DFT-PBEsol gives Nb2O9Pb3Zr (P4mm) (uniaxial strain ∥ [001]: -0.8%) a calculated band gap of 0.00 eV. HSE06@PBE gives Ta2O5 (Pmmn) a calculated band gap of 4.00 eV. Experimentally, Ta2O5 (Amm2) has a band gap of 4.0 eV (powder, diffuse reflectance). WC predicts that CaMg2Sb2 (P-3m1) (+1.5% biaxial strain in the (0001) plane) has a calculated band gap of 0.57 eV. PBE0 predicts that B4In3N7 (Cm) (P = 2 GPa) has a calculated band gap of 3.83 eV. DFT-r2SCAN gives Al3P2As (Imm2) a calculated band gap of 1.80 eV. revPBE gives gallium(III) antimonide (GaSb) (+1.5% axial strain along [110] at fixed cross-section) a calculated band gap of 0.00 eV. Experiment gives unstrained GaSb (F-43m) a band gap of 0.68 eV (300 K). DFT-PBEsol predicts that NaHS (P21/m) has a calculated band gap of 3.14 eV. DFT-PBE predicts that Al2BaO6Ti (Imm2) (constrained to the BaAl2ZrO6 lattice) has a calculated band gap of 2.09 eV. DFT-r2SCAN gives gallium mononitride (GaN) a calculated band gap of 2.51 eV. In experiments on GaN (P63mc), the band gap is 3.4 eV (bulk). LDA (VWN) predicts that HgMg2Se3 (P-3m1) (on the lattice of PbMg2Se3) has a calculated band gap of 0.00 eV. DFT (LDA) predicts that SnO2 (P3221) has a calculated band gap of 1.75 eV. Experiment gives SnO2 (P42/mnm) a band gap of 3.5 eV (n-type electrode). GW (G0W0@PBE) gives MoTe4W (P-6m2) a calculated band gap of 0.92 eV. DFT-HSE06 predicts that BaBrPYb (R3m) (remark: 4f levels left out) has a calculated band gap of 2.08 eV. HSE06@PBE gives SnGeSi6O16 (C2) (+2% biaxial strain in the (010) plane, other dimensions held) a calculated band gap of 5.83 eV. PBE+D3 predicts that Janus SnSSe (P3m1) (+3.6% uniaxial strain along [11-20], other dimensions held) has a calculated band gap of 0.67 eV. In experiments on SnSSe (alloy, P-3m1), the band gap is 1.59 eV (nanostructure, diffuse reflectance). PBE+D2 predicts that Ag2PdP2O7 (C2/c) (+2% biaxial strain in the (010) plane) has a calculated band gap of 1.11 eV. SCAN predicts that Pu2C3-type Lu2C3 (I-43d) has a calculated band gap of 0.00 eV. In the lab, it shows a band gap of 0 eV (Pu2C3 type, a metal, no gap). DFT-r2SCAN predicts that WNbSi4 (I41/amd) has a calculated band gap of 0.00 eV. DFT-PBEsol predicts that CaO9Sr2Ti3 (P4/mmm) has a calculated band gap of 1.86 eV. DFT (LDA) gives CaO6SrTi2 (P4mm) ((001) biaxial strain, ε = +2.4%) a calculated band gap of 1.69 eV. TPSS gives nickel monosilicide (NiSi) (Pmmn) (uniaxial strain ∥ [100]: -2.25%) a calculated band gap of 0.00 eV. Experiment gives unstrained NiSi (Pnma) a band gap of 0 eV (metallic, no gap). DFT-HSE06 predicts that ScPb2TaO6 (Amm2) has a calculated band gap of 3.88 eV. GW (G0W0@PBE) predicts that HfSnO4 (P-4m2) (at 5 GPa) has a calculated band gap of 3.22 eV. r2SCAN+rVV10 gives alpha-Bi2O5Se (Aem2) ((001) biaxial strain, ε = +1.6%) a calculated band gap of 3.26 eV.